Compound  Space group  System  Method  Remark  Result  observed
GaPO4 (gallium orthophosphate)  I-4  -  HSE06@PBE  -  calculated band gap 6.75 eV  GaPO4 (P3121): band gap = 7.1 eV
MgSnO2  Pm  -  r2SCAN+D3(BJ)  -  lattice constant a 6.176 Å; lattice constant b 3.996 Å; lattice constant c 8.319 Å  -
ordered Sn0.1Si0.4Ge0.5  Cm  V_Si⁰ defect (site 1 of 2), 30-atom cell, chemical potentials of the pure elements  DFT-PBEsol  doubtful  formation energy 1.60 eV  -
FeRu3Zn2Ge2  I4mm  -  DFT (LDA)  doubtful: it includes the strain energy of another functional's geometry  formation energy -0.04 eV/atom  -